Simulation summary

C1 Ge1 Pb2 (No. 160) / PBEsol+D3(BJ) (remark: doubtful: it includes the strain energy of another functional's geometry) / ΔE$_{f}$: 1.06 eV/atom
Pt3 S6 Se2 Ti1 (No. 156) / r2SCAN+D3(BJ) / mean atomic volume: 19.7 Å^3/atom
RbKGaF5 (Pmmm) / PBEsol / static dielectric constant ε$_{0}$: 7.0
greenockite (cadmium sulfide), [0001], [1$\bar{1}$00] shear strain component = +0.75% / Stillinger-Weber (force field) / strain energy per atom: 0.170 meV atom⁻¹ / shear stress σ$_{s}$: 0.296 GPa
Co3 Si2 Zr1 (No. 191) / PBEsol / lattice parameter a: 4.938 Å / cell length c: 3.543 Å / theoretical density: 7.196 g/cm3 / mean nearest-neighbor separation: 2.370 Å
vacancy-ordered double perovskite cesium titanium iodide / LDA (VWN) / calculated band gap: 0.80 eV [experimental value: optical gap 1.02 eV (powder, indirect optical onset)]
NaCl-type cesium fluoride, +2.25% (001) biaxial strain, out-of-plane dimension fixed / vdW-DF2 / strain energy per atom: 6.236 meV atom⁻¹ / avg. in-plane stress (+ = tension): 1.408 GPa
Ti2GeSi2 (Immm) / HSE06 / ΔE$_{f}$: -0.49 eV/atom
ordered SrS$_{0.25}$Se$_{0.75}$ (No. 123) / PBEsol / frequency of the lowest Γ-point optical mode (negative values denote imaginary frequencies): 50.02 cm^-1 / mean electronic dielectric constant ε$_{∞}$: 5.258 / long-wavelength index of refraction (isotropic average): 2.293 / signed birefringence (n$_{ε}$ − n$_{ω}$): -0.002
BaBe2Sb2 (I4/mmm) / MACE-MPA-0 (machine-learned potential) / stiffness matrix element C44: 3.04 GPa / Poisson's ratio (Hill): 0.415
Au1 Br1 Cl1 I1 Na4 (No. 10) / rMS-RPBEl (remark: doubtful) / directionally averaged hole effective mass (harmonic mean): 0.889 mₑ
nickel tantalate (NiTa$_{2}$O$_{6}$) (No. 12) / PBEsol / electron effective mass m*: 3.91 mₑ
CdSnO3 (P21/m) / r2SCAN-L / calculated band gap: 1.00 eV [experimental value: CdSnO3 (perovskite): band gap 3.0 eV]
RbSrCO3F (P-6m2) / r2SCAN+D3(BJ) (remark: without LO-TO splitting) / ω$_{max}$(Γ): 1449 cm^-1
Al2 Mo1 (No. 65), in the TaAl$_{2}$ lattice / LDA / calculated band gap: 0.00 eV [experimental value: unstrained Al2 Mo1 (phase not stated): band gap 0 eV (metallic, no gap)]
Ta5Mo (P4/mmm) / vdW-DF2 / frequency of the lowest Γ-point optical mode (negative values denote imaginary frequencies): 45.14 cm^-1
ordered Mg$_{0.4}$Zn$_{0.6}$O (No. 166) / PBEsol (remark: without LO-TO splitting) / ω$_{max}$(Γ): 628 cm^-1
Al2 In3 Ti3 (No. 189) / vdW-DF3-opt2 / ΔE$_{f}$: -0.20 eV/atom
KIF2 (P63/mmc), +1.5% biaxial strain in the (10-10) plane / HSEsol / mean atomic volume: 25.8 Å^3/atom
ordered Mg$_{0.75}$Cd$_{0.25}$Te (No. 215), uniaxial [111] strain of -1.5%, laterally clamped / r2SCAN / strain energy per atom: 1.629 meV atom⁻¹ / uniaxial tensile stress (negative in compression): -0.973 GPa
Pb3 S1 Se1 Te1 (No. 12) / HSE06 / ΔE$_{f}$: -0.52 eV/atom
TaAuCuZn (F-43m) / LDA / calculated band gap: 0.00 eV
body-centered cubic sodium, (111) biaxial strain, ε = -0.75% / PBEsol / phonon-induced electrical resistivity parallel to the basal plane at 300 K: 3.549 micro-ohm cm / c-axis resistivity due to electron-phonon scattering at 300 K: 3.659 micro-ohm cm / electron-phonon coupling parameter: 0.193 / electron mean free path at 300 K: 38.71 nm [experimental value: unstrained Na (Im-3m): electron–phonon coupling constant 0.16 (recommended thermodynamic lambda); unstrained Na (bcc, Im-3m): resistivity 4.77 μΩ cm (293 K), resistivity 4.27 μΩ cm (273 K)]
Cd1 I6 In1 Rb1 (No. 149) / r2SCAN+D3(BJ)-ATM / ΔE$_{f}$: -1.11 eV/atom